First-principles data

Experimentally, C11H7N (P21) has a volume of 10.20 Å³/atom (100 K, diffraction). C11H7N [P21] was studied in r2SCAN+rVV10, where its volume equals 10 A^3/atom.
Within r2SCAN, Ag5Al3 [P-1] is found to have a volume of 16 A^3/atom.
NiRu2Ir3 [P21/m] was studied in r2SCAN, where its volume equals 13 A^3/atom.
Within r2SCAN, RbPtNp2S4 [Cmcm] is found to have a volume of 25 A^3/atom.
Within r2SCAN, Fe2ZnAl3 [P4/mmm] is found to have a volume of 13 A^3/atom.
When NaMg2V3O10 (P-1) is measured, the volume is 12.58 Å³/atom (293 K, diffraction). Within r2SCAN, NaMg2V3O10 [P-1] is found to have a volume of 13 A^3/atom.
CaLaCu2Si2 [P-3m1] was studied in r2SCAN, where its volume equals 21 A^3/atom.
Within r2SCAN+rVV10, CsRb2SbCl6 [R3] is found to have a volume of 37 A^3/atom.